First-principles data

According to SCAN+rVV10, ZrTaAlC (space group P$\bar{6}$m2, #187) has a volume per atom of 15.4 Å³/atom. At the DFT-PBEsol level, RuRh5 (space group Cmmm) shows a θ$_D$ from elastic constants of 531.9 K. At the rigid-ion Morse (force field) level, BaCa$_2$O$_3$ (space group Immm, #71) shows a Voigt–Reuss–Hill shear modulus of 34.81 GPa, a Hill-averaged Young's modulus of 90.61 GPa, a Voigt-Reuss-Hill Poisson ratio ν$_{VRH}$ of 0.301, a polycrystalline longitudinal elastic wave velocity v$_l$ of 5.317 km s⁻¹, a transverse acoustic velocity v$_T$ in polycrystalline form of 2.834 km s⁻¹ and a θ$_D$ from elastic constants of 366.9 K. At the DFT-HSE06 level, Ca4GeP (space group P4/mmm) shows a density of states within about 0.2 eV of the Fermi energy of 0.354 states/eV per atom. Measurements on unstrained BaAl2O4 (P6322) find a volume of 14.82 Å³/atom (diffraction). According to rigid-ion Morse (force field), paraelectric barium aluminum oxide ([1$\bar{1}$00] axis strained uniaxially by +0.75%) has a volume per atom of 14.8 Å³/atom. In experiments on unstrained GdScO3 (Pnma), the highest zone-centre phonon is 669 cm⁻¹ (single crystal, polarized Raman scattering at room temperature). At the DFT-r2SCAN level, gadolinium scandium oxide (GdScO$_3$) (space group Pnma, #62) ([001] axis strained uniaxially by -2%) (remark: without LO-TO splitting) shows a highest-frequency Γ mode without LO–TO splitting of 670 cm⁻¹. According to DFT-PBEsol, W$_8$Hg (space group I4/mmm, #139) ([001] axis strained uniaxially by +1.2%) (remark: without LO-TO splitting) has a highest-frequency Γ mode without LO–TO splitting of 210 cm⁻¹. According to PET-OMAD-S (machine-learned potential), YAgS$_2$ (space group C2/m, #12) has an incompressibility of 54 GPa.